First-principles data

r2SCAN and r2SCAN+rVV10 gives molybdenite (MoS₂) [P6₃/mmc, hexagonal] an electronic contribution to the dielectric constant of 11.7, a phonon contribution to the static permittivity of 0.08, a real part of the refractive index of 3.42, an optical anisotropy Δn of 1.464, an optical reflectivity at photon energies below Eg of 0.300 and an electronic contribution to the polarizability of 10.2 Å³ per formula unit. Measurements on it find an electronic permittivity of 6.25 (2H, along c, infrared reflectivity), a refractive index of 4.7 (molybdenite, at 589.3 nm) and a size of the birefringence of 1.34 (layered, uniaxial, at 1550 nm, optically negative, spectroscopic ellipsometry).

HSE06 hybrid DFT gives F₅MnMo [C2/c, monoclinic] an electronic contribution to the dielectric constant of 2.40, a real part of the refractive index of 1.55, an optical anisotropy Δn of 0.034, an optical reflectivity at photon energies below Eg of 0.046 and an electronic contribution to the polarizability of 7.72 Å³ per formula unit.